We ran PBEsol+DMFT on Pd3Tl2SeS (R3m, No. 160) and found that its calculated band gap is 0.00 eV.
We ran PBEsol on the zirconium tantalum carbide ZrTa2C3 (I4/mmm, No. 139) (uniaxial strain ε = -2.4% along [100]) and found that its density of states within about 0.2 eV of the Fermi level is 0.298 states/eV per atom, its energy relative to the unstrained cell is 10.21 meV/atom and its uniaxial stress, positive in tension is -11.96 GPa.
We ran HSE06 on TaCo2Al5 intermetallic (I4/mmm, No. 139) (P = 6 GPa) and found that its density of states within about 0.2 eV of the Fermi level is 0.094 states/eV per atom, its shear modulus (Hill average) is 134.2 GPa, its Young's modulus (Hill average) is 324.7 GPa, its elastic constant C11 is 361.8 GPa, its elastic constant C12 is 104.8 GPa and its elastic constant C13 is 107.5 GPa.
We ran PBEsol on ZnWS4 (P2/c) and found that its density is 5.124 g/cm³, its mean distance to the nearest neighbour is 2.280 Å, its lattice constant a is 5.512 Å, its lattice constant b is 7.834 Å, its lattice constant c is 5.701 Å and its β of the conventional cell is 96.28 °.
Measurements on LaGaO3 (Pnma) find a volume of 11.74 Å³/atom (diffraction). We ran BEEF-vdW on cubic LaGaO3 and found that its volume is 12.1 Å³ per atom.
When the yttrium nickel aluminum germanide Y2Ni4AlGe3 (P-4m2, No. 115) (+3% strain along the [100] axis, no transverse cell relaxation) is calculated with HSE06, the density of states within about 0.2 eV of the Fermi level is 0.434 states/eV per atom, the energy relative to the unstrained cell is 8.811 meV/atom and the uniaxial stress, positive in tension is 5.936 GPa.
We ran r²SCAN+D3(BJ) on C4H10Se (P1, No. 1) (ε_biax = +1% in the (010) plane) (remark: doubtful) and found that its volume is 9.4 Å³ per atom.
When Rh3Ag2Cu2 intermetallic (I4mm, No. 107) is calculated with optB88-vdW, the volume is 14.5 Å³ per atom.
We ran PBEsol+DMFT on the vanadium tungsten oxide VW3O8 (Pmmn, No. 59) and found that its largest lasting moment of a d shell in the paramagnet is 0.634 μB, its largest instantaneous moment of a d shell is 1.739 μB and its mass enhancement of the quasiparticles is 1.432.
We ran r2SCAN on Ag8SbP2 (C2/m, No. 12) and found that its density of states within about 0.4 eV of the Fermi level is 0.213 states/eV per atom.
We ran SCAN+rVV10 on the sodium gadolinium ruthenium hydride NaGdRuH6 (F-43m, No. 216) and found that its calculated band gap is 2.90 eV.
We ran HSE06 on Rh2CoBi intermetallic (I4/mmm, No. 139) (moments aligned ↑↑↓) and found that its net moment is 0.18 μB per atom.